Computed values

vdW-DF-C09 predicts that a two-dimensional crystal of monoclinic Mo₃TaSe₈ [Cm] (number of layers: 2) has a density of states within about 0.2 eV of the Fermi energy of 0.382 states/eV per atom.

PBEsol predicts that Sn incorporated on the Al sublattice (site 1 of 2) in trigonal Al₂InP₃ [P3m1] (1 out of 8) has a calculated maximum bandgap in the neighbourhood of the Fermi energy of 0.776 eV and a calculated ε(lowest unoccupied) − ε(highest occupied) of 0.000 eV.

HSE06@PBE predicts that trigonal Ga₅InN₆ [P3m1] has a calculated maximum bandgap in the neighbourhood of the Fermi energy of 1.766 eV and a calculated ε(lowest unoccupied) − ε(highest occupied) of 1.766 eV.

PBEsol predicts that rhombohedral potassium bismuthate [R3̄] (remark: doubtful) has a hole eff. mass (directional harmonic avg.) of 4.352 m₀.

PBEsol gives orthorhombic WTa₂Si₆ [C222] a cell volume per atom of 14 Å^3/atom.

Measurements on bulk Nb4GaSe8 (cubic lacunar spinel (high-temperature phase), F-43m) find a band gap of 0.12 eV (single crystal, four-probe dc resistivity). PBEsol predicts that the lacunar spinel Nb₄GaSe₈ (001) surface (thickness t = 15.5 Å) has a calculated bandgap of 0.0 eV.

PET-OMat-S+D3(BJ) (machine-learned potential) predicts that monoclinic GaAl₂As₃ [Cc] has a polycrystalline transverse sound velocity of 3.066 km/s and an elastic-constant Debye temperature TD of 357.9 K.

PBE+U predicts that neutral H in an interstitial position in monoclinic potassium chromite [C2/m] (supercell size: 32 atoms) has a total spin moment per cell of 1 μ_B and a maximum spin magnetic moment on a single atom of 3.660 μ_B.

Measurements on SnS (Pnma) find an ionisation energy of 4.71 eV (single crystal, 300 K, XPS). PBE0@PBE gives the orthorhombic stannous sulfide (010) surface [Pnma] (thickness t = 4.0 Å) an E_vac − E_VBM of 5.9 eV.

PBE+D3(BJ) predicts that Sc incorporated on the Ti sublattice in trigonal TiAsCl [P3m1] (biaxial ε∥ = -1% on (0001), doping level 1/9) has a lattice parameter a of 3.422 Å, a c-axis lattice parameter of 5.987 Å, an average of the 6 shortest interatomic distances from the doping site of 2.582 Å and a relative change in volume per atom of 1.121 %.

PBEsol gives Pb incorporated on the Ga sublattice in orthorhombic GaLiSSe [Pmn2₁] (1 out of 8) a total spin moment per cell of 1 μ_B and a maximum spin magnetic moment on a single atom of 0.175 μ_B.

r2SCAN gives monoclinic SnTiZrPb₃O₉ [Pm] a mean Ti–neighbor distance (5 nearest neighbors) of 1.958 Å and a mean Sn–neighbor distance (5 nearest neighbors) of 2.049 Å.

PBEsol gives fluorite-type cobalt disilicide [Fm3̄m] a density of states within about 0.4 eV of the Fermi energy of 0.350 states/eV per atom.

PET-OMat-S (machine-learned potential) gives rhombohedral InYP₂ [R3̄m] a compression modulus of 77 GPa.

PBE predicts that the tetragonal AgCs₂F₄ (001) surface (thickness t = 22.2 Å) has a work function of 4.2 eV.

PBE gives Cr substituting for Mo (next to 6 Se) in MoSeTe [P-6m2] (1 in 8) (remark: doubtful) a calculated maximum bandgap in the neighbourhood of the Fermi energy of 0.301 eV and a calculated ε(lowest unoccupied) − ε(highest occupied) of 0.301 eV.

WC predicts that trigonal InCu₂ScO₄ [P3̄m1] (remark: doubtful) has a hole eff. mass (directional harmonic avg.) of 1.096 m₀.

Experiment gives bulk SnO (P4/nmm) a smallest direct gap of 2.27 eV. LDA gives a two-dimensional crystal of tetragonal tin(II) oxide (number of layers: 2) a calculated direct band gap of 2.042 eV.

PET-MAD-S 1.6 (machine-learned potential) predicts that Sn incorporated on the Al sublattice in trigonal CuAl₂ [P3̄m1] (1 out of 18) has a substitution energy E_sub of 1.0 eV.

r2SCAN+D3(BJ)-ATM gives a neutral S interstitial in trigonal Nb₃TaS₄Se₄ [P3m1] (supercell size: 36 atoms) a density of states within about 0.4 eV of the Fermi energy of 0.571 states/eV per atom.

As measured, Mo2S3Se (alloy, P63/mmc) has an optical gap of 1.79 eV (1 layer, photoluminescence). HSE06@PBE gives Mo2S3Se [Pmm2] a calculated maximum bandgap in the neighbourhood of the Fermi energy of 1.239 eV and a calculated ε(lowest unoccupied) − ε(highest occupied) of 1.239 eV.

PBEsol gives trigonal NbTaCN [P3m1] a density of states within about 0.4 eV of the Fermi energy of 0.503 states/eV per atom.

r2SCAN predicts that tetragonal Ni₄HfAs₂ [P4₂/mnm] has a density of states within about 0.4 eV of the Fermi energy of 0.676 states/eV per atom.

LDA predicts that the trigonal AlAuTe₂ (112̄0) surface [P3m1] (thickness t = 4.4 Å) has an E_vac − E_VBM of 5.4 eV.

r2SCAN gives a neutral Cu interstitial in Ge5SiN8 [Pm] (28-atom cell, from the pure elements) an E_f of 3.7 eV.

r2SCAN gives Sc substituting for Hf in HfGeO4 [I41/a] (1 in 4) a total spin moment per cell of 1 μ_B and a maximum spin magnetic moment on a single atom of 0.078 μ_B.

In the lab, bulk YPO4 (I41/amd) shows an optical gap of 8.55 eV (powder, 7 K, exciton peak in VUV luminescence excitation spectrum). r2SCAN+rVV10 gives the zircon-type yttrium(III) phosphate (110) surface (thickness t = 7.3 Å) a calculated direct band gap of 5.243 eV.

revTPSS predicts that Hf incorporated on the Ta sublattice in orthorhombic TaYSi₂ [Pmc2₁] (doped with 25% hafnium) has a density of states within about 0.4 eV of the Fermi energy of 0.360 states/eV per atom.

PET-MAD-S 1.6 (machine-learned potential) predicts that As substituting for Sn (next to 3 Ge and 1 Sn) in Sn3Ge2Si [P3m1] (1 in 12) has a substitution energy E_sub of 0.4 eV.

PBE0 predicts that Ti incorporated on the Zr sublattice in trigonal Sn₂ZrS₆ [P3̄m1] (1 out of 4) has a calculated maximum bandgap in the neighbourhood of the Fermi energy of 2.120 eV and a calculated ε(lowest unoccupied) − ε(highest occupied) of 2.120 eV.

HSE06@PBE gives the (0001) surface of β-Ge3N4 [P63/m] (7.8 Å film) a calculated bandgap of 1.9 eV.

r2SCAN gives Hf2Mn [Fd-3m] a density of states within about 0.4 eV of the Fermi energy of 0.791 states/eV per atom.